Simulation summary

With WC, we obtain for intermetallic Rh$_3$Cu$_7$(110) (C2/m, monoclinic) (10.5 Å thick layer) an electronic DOS in a window of about ±0.2 eV centered on the Fermi energy of 1.036 states/eV per atom.
Calculations on monoclinic Sr2ScRuO6 (C2/m, No. 12) with r²SCAN (remark: not the ground state) yield a cell parameter a of 9.743 angstrom, a b-axis length of 5.626 angstrom and a c-axis lattice parameter of 5.672 angstrom. When it is measured, b = 5.627 Å (powder, combined neutron and synchrotron X-ray Rietveld refinement, on the paper's own axes).
With MS0, we obtain for the (100) surface plane of ScPt$_2$Si$_2$ (scandium platinum silicide) (P4/nmm, tetragonal) (11.6 Å thick layer) (remark: doubtful: it includes the strain energy of another functional's geometry) a surface energy per unit area of 1.7 J/m².
With GGA-PBEsol, we obtain for the (101) surface plane of BaScAs (barium scandium arsenide) (P4/nmm, tetragonal) (4.0 Å thick layer) a surface energy per unit area of 0.7 J/m².
Calculations on Ti$_2$Mo$_2$CN(010) (Imm2, orthorhombic) (4.2 Å thick layer) with LDA yield a workfunction of 4.2 eV.
Calculations on Pd substituting for V (site 3 of 3) in BaV3O8 (P21/m) (1 in 12) with r²SCAN yield a total spin moment m$_s$ of the cell of 3 Bohr magnetons and a max. atomic spin moment m$_s$ of 0.681 Bohr magnetons.
With TPSS, we obtain for an O$_{\mathrm{N}}$ center (next to 5 Ti and 1 Zr) in ordered Zr$_{0.25}$Ti$_{0.75}$N (Cmmm, orthorhombic) (25% O substitution) an electronic DOS in a window of about ±0.4 eV centered on the Fermi energy of 0.387 states/eV per atom.
With vdW-DF-C09, we obtain for intermetallic Mg$_4$AlSn(101) (P4/mmm, tetragonal) (3.9 Å thick layer) (remark: doubtful: it includes the strain energy of another functional's geometry) a surface energy per unit area of 0.8 J/m².
Calculations on a Sn$_{\mathrm{Sb}}$ center in Ca$_6$PdSb$_2$ (calcium palladium antimonide) (P-62m, hexagonal) (16.7% Sn substitution) with r²SCAN yield a cell parameter a of 8.324 angstrom, a c-axis lattice parameter of 4.544 angstrom, an average nearest-neighbor distance at the 9-coordinate dopant site of 3.309 angstrom and a relative change in volume per atom of 0.361 %.
Calculations on Se$_8$TeO$_3$ (C2, monoclinic) with rev-vdW-DF2 yield a mean atomic volume of 23 Å^3/atom.
With r²SCAN, we obtain for intermetallic Ni$_7$Sn (P-6m2, hexagonal) an electronic DOS in a window of about ±0.4 eV centered on the Fermi energy of 1.123 states/eV per atom, a DOS spin polarization near E$_F$ of -63.33 % and a max. atomic spin moment m$_s$ of 0.802 Bohr magnetons.
Calculations on the (0001) surface plane of MgMn$_2$F$_6$ (magnesium manganese fluoride) (R-3, rhombohedral) (10.1 Å thick layer) with SCAN+rVV10 yield an electron affinity of 3.2 eV.